DFT results

When α-Bi is calculated with HSE12 (remark: without LO-TO splitting), the highest Γ-point phonon frequency is 121 cm-1. In experiments on it, the highest zone-centre phonon is 98 cm⁻¹ (rhombohedral (A7), Raman).
We ran MACE-MPA-0 (machine-learned potential) on SiPdGe (#189) (remark: without LO-TO splitting) and found that its highest Γ-point phonon frequency is 268 cm-1.
When Y$_2$AlSi$_2$ (#71) (+0.5% biaxial strain in the (001) plane) is calculated with HISS (remark: without LO-TO splitting), the highest Γ-point phonon frequency is 394 cm-1.
When CaPd2GeSi (I4mm) is calculated with MACE-MPA-0 (machine-learned potential) (remark: without LO-TO splitting), the highest Γ-point phonon frequency is 277 cm-1.
We ran LDA on RbKPtH$_2$ (#160) (remark: without LO-TO splitting) and found that its highest Γ-point phonon frequency is 2075 cm-1.
When KNaZn$_2$P$_2$ (#164) is calculated with PET-OMat-S (machine-learned potential) (remark: without LO-TO splitting), the highest Γ-point phonon frequency is 315 cm-1.
We ran PBEsol on AuBO$_2$ (#9) (on the lattice of AgBO2) (remark: without LO-TO splitting) and found that its highest Γ-point phonon frequency is 1332 cm-1.
When CuO (P42/mmc) (-2.4% uniaxial strain along [100]) is calculated with WC (remark: without LO-TO splitting), the highest Γ-point phonon frequency is 544 cm-1. As measured, unstrained CuO (monoclinic tenorite, C2/c) has a highest zone-centre phonon of 633.5 cm⁻¹ (powder, in situ Raman).
We ran HSE06 on BeO (#136) (-1% uniaxial strain along [110]) (remark: without LO-TO splitting) and found that its highest Γ-point phonon frequency is 1002 cm-1. In the lab, unstrained BeO (bromellite, P63mc) shows a highest zone-centre phonon of 1097 cm⁻¹ (Raman).
When GePb$_2$Te$_3$ (#164) (at 4 GPa) is calculated with HSE06 (remark: without LO-TO splitting), the highest Γ-point phonon frequency is 157 cm-1.
When Be$_2$SeTe (#122) (+2.25% biaxial strain in the (100) plane) is calculated with r2SCAN+D3(BJ) (remark: without LO-TO splitting), the highest Γ-point phonon frequency is 565 cm-1.
We ran PBEsol on TaMoGe2Si2 (C2/m) (remark: without LO-TO splitting) and found that its highest Γ-point phonon frequency is 350 cm-1.
When K$_2$CrO$_2$ (#164) is calculated with PBEsol (remark: without LO-TO splitting), the highest Γ-point phonon frequency is 501 cm-1.
We ran r²SCAN on ramsdellite TiO$_2$ (#62) (at 20 GPa) (remark: without LO-TO splitting) and found that its highest Γ-point phonon frequency is 858 cm-1. In the lab, TiO2 (rutile, P42/mnm) at ambient pressure shows a highest zone-centre phonon of 826 cm⁻¹ (B2g, highest Raman-active mode).
We ran HSE06 on YNbN$_2$ (#194) (+3% biaxial strain in the (0001) plane) (remark: without LO-TO splitting) and found that its highest Γ-point phonon frequency is 673 cm-1.
When SrCaAgBi (#216) is calculated with LDA (remark: without LO-TO splitting), the highest Γ-point phonon frequency is 151 cm-1.
We ran r²SCAN on LaLuScCd$_3$ (#139) (on the lattice of LaLuScAg3) (remark: without LO-TO splitting) and found that its highest Γ-point phonon frequency is 205 cm-1.
When HgTl$_2$PbBr$_4$ (#12) (-0.75% biaxial strain in the (010) plane) is calculated with PBEsol (remark: without LO-TO splitting), the highest Γ-point phonon frequency is 129 cm-1.
We ran PBEsol on Zr$_2$RuSi$_2$ (#71) (+1% uniaxial strain along [001], other dimensions held) (remark: without LO-TO splitting) and found that its highest Γ-point phonon frequency is 443 cm-1.
We ran r²SCAN on Ti$_2$Rh (#139) (-2% uniaxial strain along [001]) (remark: without LO-TO splitting) and found that its highest Γ-point phonon frequency is 356 cm-1.
We ran PBEsol on CdHf$_3$N$_4$ (#221) (remark: doubtful; without LO-TO splitting) and found that its highest Γ-point phonon frequency is 543 cm-1.
We ran HSE06+D3 on 3R-WS$_2$ (#160) (remark: without LO-TO splitting) and found that its highest Γ-point phonon frequency is 457 cm-1. Experiment gives WS2 (P63/mmc) a highest zone-centre phonon of 438 cm⁻¹ (at 300 K, by infrared reflectance, on a pressed pellet).
When HfSnO4 (C2/c) (-0.75% biaxial strain in the (100) plane) is calculated with PBEsol (remark: without LO-TO splitting), the highest Γ-point phonon frequency is 729 cm-1.
We ran PBEsol on TlHPbF$_6$ (#1) (remark: without LO-TO splitting) and found that its highest Γ-point phonon frequency is 1556 cm-1.